| Formula | Symmetry | Theory | Result | experimental value |
|---|---|---|---|---|
| monoclinic magnesium zinc oxide Mg3Zn5O8 | Pm | MACE-MPA-0 (machine-learned potential) | ΔE_f -2.02 eV atom⁻¹ | - |
| trigonal SnSi3C2Ge2 | P3m1 | GFN1-xTB (tight binding) | mean atomic volume 17.2 Å³ per atom | - |
| LuScGa6N8 | C2/m | PBEsol | mean atomic volume 10.3 Å³ per atom | - |
| gamma-cuprous iodide | F-43m | PBE+U | mean atomic volume 28.8 Å³ per atom | volume = 29.08 Å³/atom (diffraction) |